- CdTe2 (space group Pa-3), temperature: 300: derived from AMSET without the carriers' screening of phonons (r2SCAN's bands fitted to HSE06's, with spin-orbit coupling), and from the phonons' Boltzmann equation (r2SCAN+rVV10) peak p-type ZT at 600 K with the lattice thermal conductivity scaled from 300 K 1.47
- LuNiZnGe2 (space group I-4m2): PBEsol volumetric mass density 9.25 g/cm3, DOS at E_F 0.21 per eV per atom
- MoF3 (molybdenum trifluoride) (space group R-3c), temperature: 300: r2SCAN+U four-phonon scattering fraction for heat-carrying modes at 300 K from the Boltzmann transport equation with r2SCAN+U 11.3 %, r2SCAN+U BTE phonon MFP at 50% thermal conductivity accumulation at 300 K 24.6 nm
- InSi2P (space group P21/m): DD-r2SCANH with spin-orbit coupling DD-r²SCANH direct–fundamental gap difference E_g,dir − E_g 0.02 eV
- Pt2AgCd (space group I4/mmm): r2SCAN net magnetization 0.00 Bohr magnetons per atom
- Ba2VN3 (space group Cmce): r2SCAN theoretical Kane energy E_P of the lowest direct interband transition 0.00 eV, theoretical absorption onset relative to the band gap 0.23 eV
- MgTiAs2O6 (space group P3m1), (01-11) surface: r2SCAN specific surface energy 0.65 J/m²
- SrMo5O8 (space group P21/c): r2SCAN modulus of rigidity 96 GPa, modulus of elasticity 245 GPa
- LaS (lanthanum monosulfide) (space group P63/mmc), (10-12) surface: r2SCAN electron work function 2.25 eV [expt.: LaS (phase not stated): work function = 4.15 eV (1700 K, thermionic emission)]
- RaTe3 (space group P-421m): HSE06 theoretical bandgap energy 1.59 eV
- In2(PCl3)(PF6)2 (space group R3): r2SCAN+rVV10 volumetric mass density 2.77 g/cm3, energy relative to competing phases 121 meV per atom, cohesive energy (E_coh) 3.79 eV atom⁻¹
- AgBiS2 (silver bismuth sulfide) (space group C2/c): r2SCAN mean atomic volume 22.7 Å³/atom [expt.: AgBiS2 (P-3m1): volume = 22.79 Å³/atom (diffraction)]
- TlGeTe2 (space group P21/c): r2SCAN+rVV10 formation enthalpy -0.18 eV atom⁻¹
- CuCoSe2S2 (space group P21/c): r2SCAN (remark: the magnetic order is undecided) net magnetization 0.05 Bohr magnetons per atom
- NiCo2(AsO4)2 (space group Cmce), temperature: 300: Boltzmann equation in PET-OMat, on a structure that the potential relaxed and DFT didn't (remark: without scattering by spins) MLIP-BTE κ_l ∥ b at 300 K 6.63 W/m-K, c-axis lattice thermal conductivity at 300 K from the Boltzmann transport equation with a machine-learned potential 7.56 W/m-K
- ordered InAs0.5P0.5 (space group P-4m2), temperature: 300: Boltzmann equation in the hybrid HSE06 average lattice thermal conductivity at 300 K from the Boltzmann transport equation (HSE06) 47.51 W/m-K, HSE06 Boltzmann-transport lattice thermal conductivity κ_l along the poorest-conducting direction at 300 K 45.50 W/m-K, κ_L anisotropy (max/min) at 300 K from the HSE06 phonon BTE 1.07, mean frequency-normalised phonon linewidth at 300 K from HSE06 Boltzmann transport 0.90 %, relative coherence contribution to the lattice thermal conductivity at 300 K (BTE, HSE06) 0.00 %